Simulation summary

| crystal | symmetry | method | volume per atom [Å3/atom] | observed |
|---|---|---|---|---|
| Cu2HgI4 | I-4 | DFT-HSE06 | 34.5 | Cu2HgI4 (I-42m): volume = 32.45 Å³/atom (diffraction) |
| BLiO4Ti | No. 82 | DFT-r2SCAN | 10.7 | - |
| H2O3Ti | No. 44 | r2SCAN+rVV10 | 8.7 | - |
| Ba3N2 | No. 167 | r2SCAN+rVV10 | 26.0 | - |
| Ir2NiRu | No. 139 | DFT-r2SCAN | 13.2 | - |
| B2Re5SiW2 | No. 127 | DFT-r2SCAN | 12.7 | - |
| Sb5Te4 | C2/m | DFT-r2SCAN | 33.9 | - |
| NaO6ScTi2 | No. 26 | DFT-HSE06 | 10.4 | - |
| LaNbO4 | No. 141 | DFT-r2SCAN | 16.5 | LaNbO4 (C2/c): volume = 13.85 Å³/atom (diffraction) |
| Zn2Pt3O8 | P63mc | DFT-r2SCAN | 11.3 | - |
| rhombohedral Sb2Te3 | No. 166 | rev-vdW-DF2 | 32.8 | volume = 31.97 Å³/atom (302 K, diffraction) |
| Ag2GeHgSe4 | No. 31 | r2SCAN+D4 | 26.2 | - |